compound & space group & case & theory & remark & result & measured \\
\hline
ordered CoSn0.5Si0.5 & Imm2 & (100) biaxial strain, ε∥ = -3%, ε⊥ = 0 & DFT-PBE & - & ⟨dNN⟩ 2.368 angstrom; shortest Sn nearest-neighbour distance 2.449 angstrom; largest Sn–ligand distance in the first coordination shell 2.628 angstrom & - \\
Sr6SnPbO2 & Fm-3m & - & SevenNet-0 (machine-learned potential) & - & ΔEf -1.52 eV per atom & - \\
MnZnO2 & P3m1 & - & DFT-PBEsol & - & magnetization M 1.24 μB per atom & - \\
La2WO6 & R-3 & - & PET-OMat-S (machine-learned potential) & - & volume 20.8 Å³ per atom & La2WO6 (Pmn21): volume = 15.04 Å³/atom (298 K, diffraction) \\
CuAu-type IrNb & - & - & DFT (LDA) & - & N(E) within ~0.4 eV of EF 0.814 states/eV per atom & - \\
L10 PdFe & P4/mmm & - & DFT-PBE & - & magnetization M 1.65 μB per atom & Fe0.5Pd0.5 (alloy, Fm-3m): saturation moment per atom = 1.586 μB \\
Mn2Fe2CoNi3 & P4mm & at 5 GPa & DFT-PBE & doubtful & magnetization M 0.17 μB per atom & - \\
PtMo3Te8 & Pmm2 & (010) in-plane biaxial strain of +1.5% & r2SCAN+SOC & - & N(E) within ~0.4 eV of EF 0.400 states/eV per atom & - \\
Cs2Sn2Br3I3 & Cmmm & -1.5% strain along the [100] axis, no transverse cell relaxation & DFT-PBEsol & - & ⟨dNN⟩ 3.123 angstrom; shortest Cs nearest-neighbour distance 3.838 angstrom; largest Cs–ligand distance in the first coordination shell 4.895 angstrom & - \\
ordered Zn0.25Cd0.75S & Cm & ordered P1 structure with 46% unlike-atom pairs & PBEsol+D3(BJ) & doubtful: it includes the strain energy of another functional's geometry & ΔEf -0.70 eV per atom & - \\
Mg2AsI & R3m & +1.5% uniaxial strain along [11-20] & GW (G₀W₀@PBEsol) & - & computed direct gap Eg,dir 1.534 eV & - \\
ordered Hf0.5Ti0.5N & P4/mmm & (001) biaxial strain, ε∥ = +2%, ε⊥ = 0 & revPBE & - & N(E) within ~0.2 eV of EF 0.458 states/eV per atom; average Fermi velocity 6.749 10⁵ m/s; average in-plane stress (tensile positive) 11.31 GPa & - \\
PtTi3GeSi3 & Pm & - & PET-OMat-S (machine-learned potential) & without LO-TO splitting & maximum zone-center phonon frequency (no LO-TO splitting) 374 1/cm & - \\
Mo6SnS8 & R-3 & under uniaxial strain of -1.6% in the [0001] direction & PET-MAD-S 1.6 (machine-learned potential) & - & volume 18.9 Å³ per atom & unstrained Mo6SnS8 (R-3): volume = 18.39 Å³/atom (diffraction) \\
ZrTi2N3 & Immm & under uniaxial strain of -2% in the [010] direction & optB88-vdW & - & volume 10.5 Å³ per atom & - \\
CuMgSe2 & R3m & under uniaxial strain of -2% in the [0001] direction & DFT-PBEsol & - & a-axis length 4.014 angstrom; unit-cell edge length c 19.52 angstrom; ρ_calc 4.496 g/cm^3; ⟨dNN⟩ 2.416 angstrom; shortest Cu nearest-neighbour distance 2.382 angstrom; largest Cu–ligand distance in the first coordination shell 2.393 angstrom & - \\